Calculated properties

Crystal	Space group	System	Functional	Remark	Result	experiment
Ho2Ni3B6	No. 65	-	DFT-PBE	-	lattice constant a 7.693 Å; lattice constant b 8.631 Å; lattice constant c 3.461 Å	a = 7.686, b = 8.668, c = 3.474 Å (single crystal, 300 K, single-crystal X-ray diffraction, on the paper's own axes)
Ba2GdSbO6	Fm-3m	-	PBE+U	-	magnetic moment 0.7 μB/atom	-
BaPbSn2O6	No. 38	+1% (001) biaxial strain	PBE+D3(BJ)	-	electron effective mass 0.23 m_e	-
zincblende Si0.5Sn0.5	-	-	DFT-PBEsol	-	calculated band gap 0.3 eV	-
NaPdPSe4	No. 140	-1.5% biaxial strain parallel to (100), zero out-of-plane strain	DFT-PBEsol	-	mean distance to the nearest neighbour 2.380 Å; shortest distance from Pd to its first shell of neighbours 2.433 Å; longest distance from Pd to its first shell of neighbours 2.433 Å	-
RbPb2PBr2	No. 187	+2% biaxial strain parallel to (0001), zero out-of-plane strain	GW (G₀W₀@PBE)	-	calculated band gap 0.5 eV	-
ordered Ge0.25Si0.75	No. 160	+2.4% biaxial strain parallel to (0001), zero out-of-plane strain	GFN1-xTB (tight binding)	-	energy relative to the unstrained cell 14.50 meV/atom; mean in-plane stress, positive in tension 3.964 GPa	-
GeScSb3Te7	P3m1	-	PET-OMat-S (machine-learned potential)	doubtful: it includes the strain energy of another functional's geometry	formation energy -0.3 eV/atom	-
NbNiSi	No. 216	-	revPBE	-	density of states within about 0.2 eV of the Fermi level 0.971 states/eV per atom; mean Fermi velocity 3.013 10⁵ m/s	-
Pb5Ge11	No. 156	-	rev-vdW-DF2	doubtful: the k-mesh, or the interpolation on it, may be too coarse	density of states within about 0.4 eV of the Fermi level 0.242 states/eV per atom	-
Li5PS4Cl2	No. 38	-	DFT-r2SCAN	-	electron effective mass 1.18 m_e	-
Be4PdZn	F-43m	-	PET-OMat-S (machine-learned potential)	-	formation energy -0.3 eV/atom	-
Au3Ag2	No. 164	-	DFT-PBE	doubtful: it includes the strain energy of another functional's geometry	formation energy 0.1 eV/atom	-
AlGaO3	No. 148	-	DFT-HSE06	-	calculated band gap 5.6 eV	AlGaO3 (alloy, R-3c): band gap 6.45 eV (film, XPS energy-loss onset)
zirconium silicon sulfide	No. 129	-	DFT (LDA)	-	lattice constant a 3.492 Å; lattice constant c 7.981 Å; density 5.167 g/cm³; mean distance to the nearest neighbour 2.567 Å; shortest distance from S to its first shell of neighbours 2.616 Å; longest distance from S to its first shell of neighbours 2.787 Å	a = 3.55, c = 8.07 Å (diffraction), density 4.91 g/cm³ (tetragonal, directly measured density)
BaHfGe2Cl	No. 9	-	DFT-PBEsol	-	volume 26 Å³/atom	-
Al2GaP2As	No. 156	-3% (10-10) biaxial strain	GW (G₀W₀@PBE)	-	calculated band gap 1.3 eV	-
MgZn4S5	I-4m2	-	DFT-PBE	-	volume 21 Å³/atom	-
BeMn2S2Se	No. 156	-	DFT-r2SCAN	not the ground state	calculated band gap 0.5 eV	-
dicobalt silicide	No. 62	spin polarization neglected	DFT-PBEsol	-	density of states within about 0.4 eV of the Fermi level 1.047 states/eV per atom	-
GaAl5N6	No. 157	+1% (11-20) biaxial strain	DFT-PBE	-	lowest optical phonon at the zone centre (negative if imaginary) 200.1 cm⁻¹; mean electronic relative permittivity 4.780; long-wavelength refractive index (mean over directions) 2.186	-
TlI	-	sheet	DFT-r2SCAN	-	electron affinity 2.3 eV	-
orthorhombic tridymite (silicon(IV) oxide)	No. 20	+2% [010] uniaxial strain, lateral dimensions fixed	Tersoff (force field)	-	energy relative to the unstrained cell 2.639 meV/atom; uniaxial stress, positive in tension 2.646 GPa	-
AgTe	No. 225	-	MACE-MPA-0 (machine-learned potential)	-	energy relative to the Pnma structure 35.73 meV/atom	-
δ-hafnium(III) nitride	-	-	optB88-vdW	-	density of states within about 0.2 eV of the Fermi level 0.312 states/eV per atom; mean Fermi velocity 10.67 10⁵ m/s; shear modulus (Hill average) 159.6 GPa; Young's modulus (Hill average) 401.5 GPa; elastic constant C11 605.5 GPa; elastic constant C12 111.6 GPa	shear modulus 141 GPa (isotropic average), Young's modulus 498 GPa (rock salt, orientation average from single-crystal elastic constants), C11 679 GPa (295 K, neutron scattering), C12 119 GPa (rock salt)
Sm3Co2B6	No. 176	-	DFT-PBE	-	formation energy -0.2 eV/atom	-
rutile iridium(IV) oxide	-	-	MACE-MPA-0 (machine-learned potential)	-	volume 11 Å³/atom	volume 10.68 Å³/atom (diffraction)
SnGeO4	P21/c	-0.8% biaxial strain in the (001) plane	DFT-PBEsol	-	longest distance from Ge to its first shell of neighbours 1.964 Å; strain normal to the (001) plane 0.619 %	-
HfWN2	No. 187	under +2.25% shear between [0001] and [11-20]	DFT-PBE	-	density of states within about 0.2 eV of the Fermi level 0.158 states/eV per atom; mean Fermi velocity 2.615 10⁵ m/s; energy relative to the unstrained cell 3.120 meV/atom; shear stress 4.000 GPa	-
Li3CuB4C4	No. 10	-	PBEsol0	doubtful: the step to a band edge, which was taken from another method's bands, may not hold here	calculated band gap 1.3 eV	-
ordered Sn0.5Si0.5O2	No. 9	-	rigid-ion Morse (force field)	doubtful: it relaxed to a cell whose proportions differ from the given one's by over 8%	volume 16 Å³/atom	-
In2GaAs3	No. 44	using the In2GaSb3 cell parameters	DFT-PBEsol	without LO-TO splitting	highest zone-center phonon 177 cm-1	-